formula; symmetry; case; measured; theory; remark; result
Ti3NbSi2; Cmcm, #63; -; -; PET-OMat-S (machine-learned potential); -; "vt (polycrystal) 4.255 km s⁻¹; ΘD (elastic) 559.9 K"
Mn2B2Ga; Cmmm; -; -; r²SCAN-L; -; magnetic moment 0.2 μB/atom
Li2NbO3; Immm, #71; -; -; MACE-MPA-0 (machine-learned potential); -; formation enthalpy -2.4 eV per atom
Mn2PtPd; Pmmm, #47; -; -; AM05; not the ground state; magnetic moment 2.2 μB/atom
EuHg2; P6/mmm; -; -; r²SCAN; -; magnetic moment 2.3 μB/atom
BaLaAuTe3; Cmcm, #63; -; -; GGA-PBEsol; -; "a 4.506 angstrom; lattice parameter b 14.86 angstrom; c-axis length 11.63 angstrom; volumetric mass density 7.303 g/cm³; average distance from each atom to its closest neighbor 2.946 angstrom"
B-ditantalum pentoxide; -; +0.75% [100] uniaxial strain; unstrained Ta2O5 (phase not stated): band gap = 4.0 eV; CAM-B3LYP; -; computed energy band gap 7.8 eV
CsY2TlS4; P-6m2; -; -; SG4; -; "lowest zone-centre optic mode frequency (negative when imaginary) 39.72 cm-1; direction-averaged optical dielectric constant 6.267; polarization-averaged long-wavelength refractive index 2.503; optical birefringence (extraordinary minus ordinary) -0.057"
ordered RbTe0.75Se0.25; Pm, #6; +3% (001) biaxial strain; -; rMS-RPBEl; -; average electron effective mass 0.89 m_e
BaHgAsF; P4/nmm, #129; -; -; r²SCAN; -; "volumetric mass density 7.658 g/cm³; average distance from each atom to its closest neighbor 2.742 angstrom; a 4.485 angstrom; average distance from the Hg site to its 8 nearest neighbors 2.996 angstrom"
Cd2Zn4S5Te; P3, #143; -3% (0001) biaxial strain; -; r²SCAN; -; "a 6.737 angstrom; c-axis length 6.671 angstrom; volumetric mass density 4.903 g/cm³; average distance from each atom to its closest neighbor 2.369 angstrom; shortest Cd nearest-neighbour distance 2.506 angstrom; maximum first-shell bond length around cadmium 2.780 angstrom"
GaB4As3PSb; P1, #1; pressure: 12 GPa; -; HSE; -; "maximum first-shell bond length around boron 2.220 angstrom; (V − V0)/V0 -7.901 %"
In4Al2Sb3As3; P-4m2, #115; -; -; M08-HX; -; "strong optical absorption onset E_onset at 10 μm⁻¹ 3.543 eV; reflectance at 589 nm 22.97 %; n(589 nm) 2.841; n(193 nm) 3.884; extinction coefficient k at 193 nm 2.732"
TaRuN; P4/nmm, #129; -; -; MACE-MPA-0 (machine-learned potential); doubtful: it relaxed to a cell whose proportions differ from the given one's by over 8%; lowest zone-centre optic mode frequency (negative when imaginary) 49.40 cm-1
MnCo; R-3m, #166; -; -; r²SCAN+SOC; "not the ground state; doubtful"; density of states within about 0.2 eV of the Fermi energy 1.640 states/eV per atom
CH4N2S (thiocarbamide); P21/c, #14; pressure: 4 GPa; CH4N2S (P21/c) at ambient pressure: volume = 11.88 Å³/atom (diffraction); HSE06+D3; -; volume 10 Å3/atom
ZnSnSe3; R-3; -; -; MACE-MPA-0 (machine-learned potential); -; bulk modulus K 28 GPa
Fe2Sb3; R-3c; -0.75% biaxial strain in the (0001) plane; -; GGA-PBEsol; -; magnetic moment 0.2 μB/atom
Si4SO7; R3; -; -; r²SCAN; -; average electron effective mass 0.33 m_e
InPbI3; Cmcm, #63; -; -; GGA-PBEsol; -; formation enthalpy -0.7 eV per atom
Hf3ScSb2; P-4m2; -; -; r²SCAN; -; formation enthalpy -0.5 eV per atom
CmPt2; Fd-3m, #227; -; -; GGA-PBEsol; without LO-TO splitting; ω_max(Γ) 231 cm-1
Cs4SnPb3Br12; I4/m, #87; -; -; HSE; -; computed smallest valence-to-conduction band gap at the same k-point 2.126 eV
SrSO3; P21/m; -; -; GGA-PBEsol; -; average electron effective mass 0.99 m_e
K2PuCl6; P-3m1, #164; -; -; PET-OMat-S (machine-learned potential); without LO-TO splitting; ω_max(Γ) 289 cm-1
InGa2Sb3N6; Amm2; -; -; r²SCAN; -; "volumetric mass density 6.317 g/cm³; average distance from each atom to its closest neighbor 2.065 angstrom; a 4.399 angstrom; lattice parameter b 3.318 angstrom; c-axis length 25.34 angstrom; d_avg (Sb site to first-shell neighbours) 2.269 angstrom"
Fe6CN2; P-31m, #162; pressure: 10 GPa; -; GGA-PBEsol; -; volume 9 Å3/atom
NiZnC4N4; P42/mcm, #132; pressure: 6 GPa; -; HSE; -; volume 15 Å3/atom
Cu2ZnSnS4 (copper zinc tin sulphide); Pmn21, #31; -; Cu2ZnSnS4 (I-4): formation enthalpy = -468 kJ/mol (at 298 K, by reaction calorimetry from simple sulphides); r²SCAN; -; formation enthalpy -0.6 eV per atom
HfSiC2; P63mc, #186; -; -; DFT-LDA; -; computed energy band gap 1.1 eV
UPtSn; P-62m; +1.5% uniaxial strain along [1-100]; -; HISS; -; magnetic moment 1.0 μB/atom
Ga3Al2N4P; R3m, #160; +2.4% [0001] uniaxial strain; -; WC; -; density of states within about 0.2 eV of the Fermi energy 0.089 states/eV per atom